2H-WSe2 (P63/mmc) | vdW-DF-cx | lowest optical phonon at the zone centre (negative if imaginary): 24.14 cm⁻¹
In2AlSbAs2 (I-4m2), -2% biaxial strain in the (001) plane | PBE0 | calculated band gap: 1.03 eV
alpha-WB (I41/amd) | MACE-MPA-0 (machine-learned potential) | formation energy: -0.39 eV per atom; vs expt.: formation enthalpy = -63 kJ/mol (α, tetragonal Bg α-MoB-type, 298 K)
GeSiO<sub>4</sub> (No. 109) | PBE0@PBE | calculated band gap: 5.76 eV
magnesium cadmium zinc telluride (MgCd<sub>2</sub>ZnTe<sub>4</sub>) (No. 6) | PBEsol | lowest optical phonon at the zone centre (negative if imaginary): 29.35 cm⁻¹
wurtzite aluminum phosphide (No. 186) | MACE-MPA-0 (machine-learned potential) | shear modulus (Hill average): 43.04 GPa | Young's modulus (Hill average): 111.7 GPa | elastic constant C11: 152.6 GPa | elastic constant C12: 69.27 GPa | elastic constant C13: 50.73 GPa | elastic constant C33: 180.5 GPa
Ge<sub>4</sub>SSe<sub>2</sub>Te (No. 6) | rev-vdW-DF2 (remark: doubtful) | electron effective mass: 0.25 electron masses
scandium indium nitride (ScInN<sub>2</sub>) (No. 12), +3% biaxial strain in the (001) plane | PBEsol | electron effective mass: 0.15 electron masses
PtHfS<sub>2</sub>Te<sub>2</sub>, nanosheet, +1.5% uniaxial strain along a shortest lattice vector | PBE | energy relative to the unstrained cell: 1.622 meV/atom | uniaxial stress, positive in tension: 0.843 N/m
Ca<sub>3</sub>AsSb (No. 25), +2% biaxial strain in the (001) plane, other dimensions held | B3LYP | calculated band gap: 1.73 eV
Ti<sub>2</sub>CdGeO<sub>6</sub> (No. 146) | SevenNet-l3i5 (machine-learned potential) | lowest optical phonon at the zone centre (negative if imaginary): 92.99 cm⁻¹
copper(II) selenide (No. 216) | PET-MAD-S 1.6 (machine-learned potential) (remark: without LO-TO splitting) | highest zone-center phonon: 221 cm⁻¹; vs expt.: CuSe (hexagonal CuSe, P63/mmc): highest zone-centre phonon = 262 cm⁻¹ (powder, micro-Raman spectroscopy)
intermetallic Pd<sub>4</sub>Au<sub>3</sub>Ag<sub>2</sub>Sn<sub>3</sub> (No. 164) | PET-OMat-S (machine-learned potential) | volume: 18.1 Å³ per atom
rutile titanium dioxide (No. 136) | SevenNet-0 (machine-learned potential) | volume: 10.7 Å³ per atom; vs expt.: volume = 10.41 Å³/atom (diffraction)
copper manganese indium fluoride (Cu<sub>2</sub>MnInF<sub>7</sub>) (No. 74) | PBE+U | magnetic moment: 0.00 μB per atom
mercury zinc selenide (HgZnSe<sub>2</sub>) (No. 115) | PET-OMat-S (machine-learned potential) (remark: doubtful: it includes the strain energy of another functional's geometry) | formation energy: -0.42 eV per atom